Computed values

Calculations on Lu2HfSiO7 (space group Cm) with PBEsol yield a density of 7.190 g/cm³, a mean distance to the nearest neighbour of 1.852 Å, a lattice constant a of 6.711 Å, a lattice constant b of 9.042 Å, a lattice constant c of 5.187 Å and a β of the conventional cell of 101.2 °.

In the lab, K2O (Fm-3m) shows a density of 2.35 g/cm³ (cubic, 298 K) and a = 6.44 Å (fluorite, X-ray diffraction). With r2SCAN, we obtain for antifluorite K2O (space group Fm-3m) a density of 2.417 g/cm³, a mean distance to the nearest neighbour of 2.760 Å, a lattice constant a of 6.373 Å and a mean distance from the O site to its 8 nearest neighbours of 2.760 Å.

With PBE, we obtain for C15 TaV2 (space group Fd-3m) (+0.75% uniaxial strain along [001]) a density of 10.30 g/cm³, a mean distance to the nearest neighbour of 2.663 Å, a shortest distance from Ta to its first shell of neighbours of 2.955 Å, a longest distance from Ta to its first shell of neighbours of 3.094 Å and a mean transverse strain of -0.291 %.

Calculations on AlGa3As2Sb2 (space group P1, #1) (ordered, space group P1, 46% unlike pairs) with PBE yield a density of 4.861 g/cm³, a mean distance to the nearest neighbour of 2.542 Å, a lattice constant a of 7.326 Å, a lattice constant b of 7.343 Å and a lattice constant c of 8.483 Å.

With PBEsol, we obtain for MgZnIn4O8 (space group F-43m) a density of 6.331 g/cm³, a mean distance to the nearest neighbour of 2.067 Å, a lattice constant a of 8.922 Å and a mean distance from the In site to its 6 nearest neighbours of 2.178 Å.

Calculations on the cadmium copper oxide CdCu3O4 (space group Pm-3m, #221) with PBEsol yield a density of 7.402 g/cm³, a mean distance to the nearest neighbour of 2.175 Å, a lattice constant a of 4.350 Å and a mean distance from the Cu site to its 6 nearest neighbours of 2.175 Å.

Calculations on Pb3Zn2S3Se2 (space group R3m, #160) with PBE yield a density of 6.295 g/cm³, a mean distance to the nearest neighbour of 2.626 Å, a lattice constant a of 3.994 Å, a lattice constant c of 57.64 Å and a mean distance from the Zn site to its 6 nearest neighbours of 2.928 Å.

As measured, MgCO3 (R-3c) has a density of 2958 kg/m³ (293 K) and a = 4.633, c = 15.013 Å (magnesite, single crystal, natural crystal). With r2SCAN, we obtain for calcite-type magnesium carbonate a density of 3.018 g/cm³, a mean distance to the nearest neighbour of 1.448 Å, a lattice constant a of 4.636 Å, a lattice constant c of 14.95 Å and a mean distance from the Mg site to its 6 nearest neighbours of 2.100 Å.

Calculations on PbZn5S2Se4 (space group Cm, #8) with PBEsol yield a density of 5.467 g/cm³, a mean distance to the nearest neighbour of 2.411 Å, a lattice constant a of 17.57 Å, a lattice constant b of 3.970 Å, a lattice constant c of 8.043 Å and a β of the conventional cell of 98.21 °.

As measured, Ba2LaCu3O7 (Pmmm) has a = 3.897, b = 3.934, c = 11.791 Å (X-ray powder diffraction, on the paper's own axes). With PBEsol, we obtain for Ba2LaCu3O7 (space group Pmmm) a density of 6.726 g/cm³, a mean distance to the nearest neighbour of 2.100 Å, a lattice constant a of 3.869 Å, a lattice constant b of 3.916 Å, a lattice constant c of 11.67 Å and a mean distance from the La site to its 8 nearest neighbours of 2.493 Å.

Calculations on PbSiBi2 (space group R3m, #160) with PBEsol yield a density of 8.021 g/cm³, a mean distance to the nearest neighbour of 2.860 Å, a lattice constant a of 4.892 Å, a lattice constant c of 19.57 Å and a mean distance from the Bi site to its first shell of neighbours of 2.884 Å.

With r2SCAN, we obtain for the manganese iron antimonide MnFeSb (space group P-62m, #189) a density of 7.866 g/cm³, a mean distance to the nearest neighbour of 2.625 Å, a lattice constant a of 7.049 Å, a lattice constant c of 3.423 Å and a mean distance from the Sb site to its 9 nearest neighbours of 2.685 Å.

Measurements on Li (P63/mmc) find a density of 0.544 g/cm³ (hcp, 78 K, X-ray diffraction) and a = 3.1 Å (A3, formed by spontaneous transformation at -195 C). Calculations on hcp Li (space group P63/mmc) with PBEsol yield a density of 0.574 g/cm³, a mean distance to the nearest neighbour of 3.047 Å, a lattice constant a of 3.047 Å, a lattice constant c of 4.991 Å and a mean distance from the Li site to its 12 nearest neighbours of 3.050 Å.

In experiments on unstrained CaF2 (cubic, Fm-3m), the density is 3.18 g/cm³ (293 K). With PBEsol, we obtain for CaF2 (space group Fm-3m) (+2% biaxial strain in the (001) plane) a density of 3.154 g/cm³, a mean distance to the nearest neighbour of 2.373 Å, a shortest distance from Ca to its first shell of neighbours of 2.373 Å, a longest distance from Ca to its first shell of neighbours of 2.373 Å and a strain normal to the (001) plane of -1.095 %.

Calculations on the chromium iridium silicide CrIr3Si4 (space group R3, #146) with PBEsol yield a density of 11.77 g/cm³, a mean distance to the nearest neighbour of 2.370 Å, a lattice constant a of 6.691 Å, a lattice constant c of 8.087 Å and a mean distance from the Ir site to its 13 nearest neighbours of 2.700 Å.

With PBEsol, we obtain for the magnesium mercury aluminum oxide MgHgAl4O8 (space group F-43m, #216) a density of 5.333 g/cm³, a mean distance to the nearest neighbour of 1.951 Å, a lattice constant a of 8.310 Å and a mean distance from the Hg site to its 4 nearest neighbours of 2.113 Å.